Simulation summary

## ordered Ga0.5Al0.5Sb(11-20) slab in R3m, 6.5 Å thick
LDA results
work function φ: 5.00 eV

## RuIn3(001) slab in P42/mnm, 3.6 Å thick
PBEsol results
work function φ: 4.13 eV

## CoPAs2Cl2 in C2, sheet, 1 layer
LDA results
work function φ: 4.85 eV

## YTh3 in Pm-3m, (111) surface, 5.7 Å film
r2SCAN results
work function φ: 3.54 eV

## WMoN(110) slab in P2/m, 4.9 Å thick
PBE results
work function φ: 4.61 eV

## KSb(010) slab in P21/c, 17.7 Å thick
PBE results
work function φ: 3.18 eV

## MoS2, Re substituting for Mo in a sheet, 14.3% Re
PBEsol results
work function φ: 4.06 eV

## TiTaNbC3(110) slab in I4mm, 8.9 Å thick
r2SCAN+rVV10 results
work function φ: 3.77 eV

## PdNiSi2, (010)-oriented film, approximately 11 Å thick, indexed in the ordered unit cell, with Sn on the outermost Si sites
r2SCAN results
work function φ: 4.56 eV

## ThGe2 in I41/amd, (110) surface, 7.1 Å film
PBEsol results
work function φ: 3.86 eV

## VSe2 in P-3m1, 2D sheet, 3-layer-thick film
PBE+D3(BJ) results
remark: not the ground state
work function φ: 5.01 eV
lab value: VSe2 (P-3m1): work function = 5 eV (film, 1 layer, 300 K, synchrotron photoemission)

## IrNiSi2 in Pmn21, (100) surface, 5.2 Å film
LDA results
work function φ: 4.89 eV

## TaMo4(110) slab in I4/m, 5.0 Å thick
LDA results
work function φ: 4.16 eV

## HfTaC2(11-20) slab in R-3m, 9.6 Å thick
PBE results
work function φ: 3.44 eV

## Nb2WCN2(11-20) slab in P3m1, 7.4 Å thick
r2SCAN results
work function φ: 4.28 eV

## LaNiBN in P4/nmm, (001) surface, 7.4 Å film
PBEsol results
work function φ: 2.13 eV